Simulation summary

orthorhombic Ba2TiRuO6 in Amm2, orthorhombic, biaxially strained by +1.5% in the (001) plane by r²SCAN (remark: doubtful) → magnetic moment 0.20 μB/atom
pyrophanite (MnTiO3) in R-3, -3% biaxial strain in the (0001) plane by GGA-PBE → magnetic moment 0.00 μB/atom
BaLa2FeO6 in R-3 by LDA → magnetic moment 0.20 μB/atom
trigonal Cu2CdGeO4 in P-3m1, trigonal by GGA-PBEsol → magnetic moment 0.08 μB/atom
orthorhombic PtPd2Ni in Pmm2, orthorhombic by optB88-vdW → magnetic moment 0.42 μB/atom
orthorhombic V2GeO4F2 in Pnma, orthorhombic by r²SCAN → magnetic moment 0.44 μB/atom
cubic chromium ditelluride in Pa-3, cubic by LDA → magnetic moment 0.77 μB/atom; vs expt.: CrTe2 (P-3m1): saturation moment per atom = 0.5667 μB
NiAs-type chromium monotelluride, +1.5% [11-20]/[0001] shear strain by LDA → magnetic moment 1.67 μB/atom; vs expt.: unstrained CrTe (hexagonal pyrrhotite structure, P63/mmc): saturation moment per atom = 1.2 μB (0 K)